When Ir6RuHf (space group No. 123) is calculated with AM05, the volume is 14.4 Å³ per atom.

We ran r²SCAN+SOC on NbV4Ge4 (space group No. 87) and found that its volume is 15.3 Å³ per atom.

We ran DFT (LDA) on SrAl2O4 (strontium monoaluminate) (space group No. 5) and found that its volume is 13.3 Å³ per atom. When SrAl2O4 (P21) is measured, the volume is 13.71 Å³/atom (diffraction).

We ran DFT (r2SCAN) on Ni2TaSi2 (space group No. 139) and found that its volume is 12.6 Å³ per atom.

When BaRhCoAs2 (space group I-4m2) is calculated with WC, the volume is 20.0 Å³ per atom.

When SnZnHf4N2 (space group No. 187) is calculated with DFT-PBEsol, the volume is 15.8 Å³ per atom.

We ran mBEEF on Ta6NiPt3 (space group Amm2) and found that its volume is 16.0 Å³ per atom.

When LiAlO2 (space group R-3m) is calculated with SevenNet-l3i5+D3(BJ) (machine-learned potential), the volume is 9.7 Å³ per atom. As measured, LiAlO2 (P41212) has a volume of 10.52 Å³/atom (diffraction).